MgInAlO4 (Imma); PET-MAD-S 1.6 (machine-learned potential); shear modulus (Hill average): 79.42 GPa; Young's modulus (Hill average): 204.8 GPa; Poisson's ratio (Hill average): 0.289; longitudinal speed of sound in a polycrystal: 7.383 km/s; transverse speed of sound in a polycrystal: 4.019 km/s; elastic Debye temperature: 598.4 K
ordered Rb2S0.5Se0.5 (P4/mmm), -0.5% biaxial strain parallel to (001); r2SCAN; static dielectric constant: 5.8
Ba2Sb2O5 (P21/c); MACE-MPA-0+D3(BJ) (machine-learned potential); elastic Debye temperature: 272.4 K
CdZn3Te2Se2 (Pmm2); PBEsol (remark: doubtful); mean electronic relative permittivity: 8.589; long-wavelength refractive index (mean over directions): 2.931
ordered Sc0.5In0.5N (I41/amd), under 10 GPa; DD-RSH-CAM; computed band gap: 2.72 eV
TiIrBi (F-43m); LDA; hole mass (harmonic mean over directions): 0.386 m_e; shear modulus (Hill average): 49.72 GPa; Young's modulus (Hill average): 135.2 GPa; elastic constant C11: 230.5 GPa; elastic constant C12: 126.2 GPa
Ca2N2S (C2/c), +1.6% [010] uniaxial strain; HSE06; volume: 18.2 Å³ per atom
Mn6AlGaN2 (Fm-3m); HSE06 (remark: doubtful); longitudinal speed of sound in a polycrystal: 4.229 km/s; transverse speed of sound in a polycrystal: 3.406 km/s; elastic Debye temperature: 444.9 K
CrB-type tantalum monoboride, +1.6% biaxial strain parallel to (001); r2SCAN; density of states within about 0.2 eV of the Fermi level: 0.215 states/eV per atom; mean Fermi velocity: 6.532 10⁵ m/s; energy relative to the unstrained cell: 10.60 meV/atom; mean in-plane stress, positive in tension: 9.171 GPa
Ni2SnPb7 (C2); r2SCAN (remark: doubtful: the cell and its end members may not have kept one structure); energy of mixing from NiSn4 and NiPb4 in the I4/mmm structure: 3.341 meV/atom
Pd3Zn (Pm-3m), +1.5% biaxial strain in the (001) plane, other dimensions held; HSE12; density of states within about 0.2 eV of the Fermi level: 0.663 states/eV per atom; mean Fermi velocity: 4.965 10⁵ m/s; energy relative to the unstrained cell: 5.033 meV/atom; mean in-plane stress, positive in tension: 3.842 GPa
Y3Ru2In (P4/mmm), +2% biaxial strain in the (110) plane, other dimensions held; BEEF-vdW; computed band gap: 0.00 eV
ScAgS2 (P3m1); HISS+SOC; mean electron effective mass: 0.89 electron masses
PbZn2HgSe2Te2 (Cm); HSE06; computed smallest direct gap: 1.879 eV; hole mass (harmonic mean over directions): 0.686 m_e
Ta4WTi (P4/mmm); PET-MAD-S 1.6 (machine-learned potential); elastic constant C44: 57.90 GPa; Poisson's ratio (Hill average): 0.387; longitudinal speed of sound in a polycrystal: 3.557 km/s; transverse speed of sound in a polycrystal: 1.526 km/s; elastic Debye temperature: 197.8 K
BeO (P63/m); r2SCAN; computed band gap: 7.04 eV [experiment: BeO (wurtzite, P63mc): band gap 10.6 eV]
Zr6WPt (I4/mmm), under 1.5 GPa; optPBE-vdW; density of states within about 0.2 eV of the Fermi level: 1.147 states/eV per atom
WPtAg (P4/nmm); PET-OMat-S (machine-learned potential) (remark: without LO-TO splitting); highest zone-center phonon frequency: 201 cm⁻¹
Ti2ZnN MAX phase, +1% biaxial strain parallel to (0001); r2SCAN; volume: 13.2 Å³ per atom
Hf2ZrRh (P4/mmm), -1.6% uniaxial strain along [110]; PET-MAD-S 1.6 (machine-learned potential) (remark: without LO-TO splitting); highest zone-center phonon frequency: 156 cm⁻¹
InGaAsSb (P4mm); r2SCAN; volume: 26.0 Å³ per atom
SrZrCu2Zn2 (P-3m1); PBEsol; density of states within about 0.2 eV of the Fermi level: 0.651 states/eV per atom; shear modulus (Hill average): 26.75 GPa; Young's modulus (Hill average): 70.84 GPa; elastic constant C11: 142.5 GPa; elastic constant C12: 65.68 GPa; elastic constant C13: 28.94 GPa
TiWAl (Cmcm); PBEsol+DMFT; largest lasting moment of a d shell in the paramagnet: 0.080 μB; largest instantaneous moment of a d shell: 1.580 μB; mass enhancement of the quasiparticles: 1.051
GaBF4 (I-42m); HSE06; computed smallest direct gap: 6.380 eV